Computed values

Task: estimate the rev-vdW-DF2 result for trigonal WTaSeTe3 (P3m1, no. 156).
Answer: DOS near EF (about ±0.2 eV) 0.538 states/eV per atom

Q: What does DFT (PBEsol) give for triclinic SnHfSiO6 (P1, no. 1) (constrained to the GeHfSiO6 lattice)?
A: The mean NN distance is 1.760 Å and the average of the 4 shortest interatomic distances from the Sn site is 1.944 Å.

Q: What does r2SCAN meta-GGA give for a sheet of GST-124 (GeSb2Te4) (remark: doubtful)?
A: The electron affinity is 4.1 eV.

Q: What does optB88-vdW give for GeSn3S5Se3 (Pm)?
A: The average volume per atom is 24 Å^3/atom.

Task: estimate the DFT-LDA result for monoclinic ordered In0.25Ga0.75N (Cm, no. 8) (+3% biaxial strain parallel to (100)).
Answer: average volume per atom 13 Å^3/atom

Task: estimate the rVV10 result for tetragonal zinc(II) oxide (ZnO) (P4/mmm, no. 123) (+2.4% biaxial strain parallel to (001)).
Answer: E_strained − E_unstrained 23.00 meV atom⁻¹ and mean in-plane normal stress in the tension-positive convention 9.977 GPa

Q: What does DFT-LDA give for monoclinic Ge2Sc2Te5 (Cm, no. 8)?
A: The average volume per atom is 27 Å^3/atom.

Task: estimate the r2SCAN meta-GGA result for tetragonal ordered K0.5Na1.5Ga3 (I4mm, no. 107) (pressure: 1.5 GPa).
Answer: average volume per atom 23 Å^3/atom

Task: estimate the r²SCAN+rVV10 result for trigonal GaGe2SbTe5 (P3m1, no. 156).
Answer: DOS near EF (about ±0.2 eV) 0.255 states/eV per atom

Task: estimate the rigid-ion Morse (force field) result for monoclinic scandium orthoaluminate (ScAlO3) (C2/c, no. 15) (pressure: 4 GPa).
Answer: average volume per atom 10 Å^3/atom
In experiments on ScAlO3 (Pnma) at ambient pressure, the volume is 9.30 Å³/atom (283 K, diffraction).

Task: estimate the DFT (PBEsol) result for trigonal Mg4As2S (P3m1, no. 156) (P3m1 chemical order, 25% hetero-pairs).
Answer: calculated density 2.503 g/cm3, mean NN distance 2.501 Å, a-axis length 4.413 Å and c lattice constant 21.95 Å

Q: What does DFT (PBE) give for iridium (Ir)?
A: The bulk modulus B0 is 361 GPa.
Measurements on it find a bulk modulus of 371 GPa (polycrystal, 298 K).

Task: estimate the PET-OMat-S (machine-learned potential) result for cubic MnCuPtGa (F-43m, no. 216).
Answer: C11 132.4 GPa, C12 149.4 GPa and C44 74.29 GPa

Q: What does DFT-LDA give for rutile TiO2 (P42/mnm) (at 7.5 GPa)?
A: The calculated direct band gap is 1.768 eV.
Measurements on TiO2 (rutile, P42/mnm) at ambient pressure find a smallest direct gap of 3.2 eV.

Task: estimate the DFT (PBEsol) result for tetragonal Rb2NaSbI6 (P4/mmm, no. 123) (remark: doubtful: the gap is so narrow that the bands may be crossed or inverted).
Answer: calculated energy band gap 0.1 eV

Task: estimate the DFT (PBE) result for triclinic B4N2AsP (P1, no. 1).
Answer: DOS near EF (about ±0.2 eV) 0.125 states/eV per atom

Q: What does DFT (PBEsol) give for rhombohedral Li2TaVO6 (R3, no. 146)?
A: The E_f is -2.6 eV per atom.

Q: What does DFT-LDA give for fcc cobalt metal?
A: The bulk modulus B0 is 267 GPa.
In the lab, Co (Fm-3m) shows a bulk modulus of 182 GPa (300 K).

Task: estimate the DFT (PBE) result for rhombohedral Bi3GaO6 (R3, no. 146).
Answer: calculated direct band gap 2.439 eV

Task: estimate the revPBE result for tetragonal ordered Zr0.2Ti0.8N (I4/m, no. 87) (+1% biaxial strain parallel to (001)).
Answer: DOS near EF (about ±0.2 eV) 0.440 states/eV per atom

Q: What does DFT-LDA give for tetragonal ordered GeS0.6Te0.4 (I4/mmm, no. 139)?
A: The average volume per atom is 21 Å^3/atom.

Q: What does SCAN give for Pb3Hf2SnO9 (Cm)?
A: The calculated direct band gap is 3.381 eV.

Task: estimate the r2SCAN meta-GGA result for rhombohedral PbHgS2 (R-3m, no. 166).
Answer: calculated direct band gap 1.133 eV

Task: estimate the PET-OMat-S+D3(BJ) (machine-learned potential) result for cubic ordered Cs0.25Rb0.75H (Pm-3m, no. 221) (uniaxial [110] strain of +1.5%).
Answer: E_strained − E_unstrained 0.341 meV atom⁻¹ and σ (uniaxial, tension positive) 0.268 GPa